{"formula": "CsSbP2O8", "sg": "P-3", "case": "+1.6% uniaxial strain along [0001], other dimensions held", "xc": "optB88-vdW", "directionally averaged hole effective mass (harmonic mean) [m_0]": 2.618, "energy relative to the unstrained structure [meV/atom]": 0.632, "applied uniaxial stress (σ > 0 for tension) [GPa]": 0.590}
{"formula": "B2SiV5", "sg": "I4/mcm", "case": "-1% uniaxial strain along [001]", "xc": "DFT (PBEsol)", "density of states N(E) averaged over approximately EF ± 0.4 eV [states/eV per atom]": 0.475, "energy relative to the unstrained structure [meV/atom]": 1.395, "applied uniaxial stress (σ > 0 for tension) [GPa]": -3.943}
{"formula": "wolframite-type scandium orthoniobate", "sg": "P2/c", "case": "+1% biaxial strain in the (001) plane", "xc": "rSCAN", "electron effective mass [m_0]": 1.69}
{"formula": "Se5V2", "sg": "Pbam", "case": "at 3 GPa", "xc": "DFT (PBEsol)", "atomic volume [Å³/atom]": 20.9}
{"formula": "Al2CuRu", "sg": "Cmmm", "case": "-1% biaxial strain in the (100) plane", "xc": "DFT (PBEsol)", "a-axis lattice constant [angstrom]": 5.793, "lattice parameter b [angstrom]": 23.80, "c-axis length [angstrom]": 3.006, "mass density [g/cm^3]": 7.006, "average distance from each atom to its closest neighbor [angstrom]": 2.545, "shortest Ru–neighbor distance in the first coordination shell [angstrom]": 2.526}
{"formula": "BiLi4Nb2O12Ta", "sg": "R3", "case": "-3% uniaxial strain along [0001]", "xc": "rev-vdW-DF2", "remark": "doubtful", "directionally averaged hole effective mass (harmonic mean) [m_0]": 4.011}
{"formula": "defect chalcopyrite zinc selenogallate", "case": "+3% biaxial strain in the (001) plane, other dimensions held", "xc": "DFT (PBE)", "wavenumber of the lowest-lying optical phonon at the Brillouin zone centre (negative if imaginary) [cm^-1]": 77.24}
{"formula": "AuCu2Sn3", "sg": "P-3m1", "xc": "PET-OMat-S (machine-learned potential)", "ΔHf [eV per atom]": -0.09}
{"formula": "FeS (iron monosulfide)", "sg": "P63/mmc", "case": "at 2 GPa", "xc": "rSCAN", "remark": "doubtful", "density of states N(E) averaged over approximately EF ± 0.2 eV [states/eV per atom]": 0.758, "Fermi-surface average of vF [10⁵ m/s]": 3.138}
{"formula": "BFeO4Pb", "sg": "Pnma", "xc": "PBE+U", "atomic volume [Å³/atom]": 13.2, "measured": "volume 12.43 Å³/atom (diffraction)"}
{"formula": "HfTaC2", "sg": "P4/mmm", "xc": "optB88-vdW", "density of states N(E) averaged over approximately EF ± 0.2 eV [states/eV per atom]": 0.267, "Fermi-surface average of vF [10⁵ m/s]": 8.027, "arithmetic mean of the Voigt and Reuss shear moduli [GPa]": 214.5, "Hill Young's modulus EH [GPa]": 513.7, "elastic constant C11 [GPa]": 553.2, "elastic constant C12 [GPa]": 178.4, "measured": "HfTaC2 (alloy, Fm-3m): Young's modulus 559.3 GPa"}
{"formula": "CdMn3O6", "sg": "Cmmm", "xc": "PBE+U", "total magnetic moment per atom [μB per atom]": 1.10}
{"formula": "VF2", "sg": "P42/mnm", "case": "-1% biaxial strain in the (001) plane", "xc": "DFT (PBE)", "wavenumber of the lowest-lying optical phonon at the Brillouin zone centre (negative if imaginary) [cm^-1]": 52.10}
{"formula": "ordered SnS0.5Se0.5", "case": "2D slab", "xc": "DFT (PBEsol)", "E_vac − E_CBM [eV]": 3.41}
{"formula": "ordered In0.5Sc0.5N", "sg": "I-42d", "xc": "DFT (PBEsol)", "electron effective mass [m_0]": 0.45}
{"formula": "6H-carborundum", "case": "+0.5% uniaxial strain along [11-20]", "xc": "GFN1-xTB (tight binding)", "remark": "doubtful", "electron effective mass [m_0]": 0.61, "measured": "unstrained SiC (6H, P63mc): electron mass 0.61 m_e"}
{"formula": "rhombohedral chromic chloride", "case": "-2.25% uniaxial strain along [11-20], other dimensions held", "xc": "r2SCAN+rVV10", "largest atomic spin magnetic moment [Bohr magnetons]": 2.687, "energy relative to the unstrained structure [meV/atom]": 2.764, "applied uniaxial stress (σ > 0 for tension) [GPa]": -1.838, "measured": "CrCl3 (R-3): ordered moment 2.86 μB (for Cr, at 5.5 K, by neutron diffraction, on a single crystal)"}
{"formula": "ordered In0.6Sc0.4N", "sg": "R-3m", "xc": "vdW-DF-cx", "electron effective mass [m_0]": 0.17}
{"formula": "ordered Mg0.5Cd0.5SnO3", "sg": "R3", "case": "+3% biaxial strain in the (0001) plane", "xc": "DFT (PBE)", "energy relative to the unstrained structure [meV/atom]": 20.67, "average in-plane normal stress (+ tensile, − compressive) [GPa]": 8.720}
{"formula": "Ga3Al2Sb5", "sg": "R3m", "case": "+3% uniaxial strain along [1-100]", "xc": "DFT (PBEsol)", "average transverse strain [%]": -0.691}
{"formula": "AuIn4Pt", "sg": "R-3m", "case": "+1.5% biaxial strain in the (0001) plane", "xc": "DFT (PBEsol)", "a-axis lattice constant [angstrom]": 4.624, "c-axis length [angstrom]": 22.01, "mass density [g/cm^3]": 10.41, "average distance from each atom to its closest neighbor [angstrom]": 2.763, "shortest Pt–neighbor distance in the first coordination shell [angstrom]": 2.720, "d_max from Pt to its first coordination shell [angstrom]": 2.793}
{"formula": "AlBNSb", "sg": "P-6m2", "xc": "PET-MAD-S 1.6+D3(BJ) (machine-learned potential)", "remark": "without LO-TO splitting", "top zone-centre optical mode [cm^-1]": 953}
{"formula": "Sn2Si3Ge5", "sg": "I-4m2", "case": "-1.5% biaxial strain in the (100) plane", "xc": "WC", "atomic volume [Å³/atom]": 24.0}
{"formula": "ordered Ta1.5Nb0.5O5", "sg": "Amm2", "xc": "DFT-LDA", "electron effective mass [m_0]": 0.85}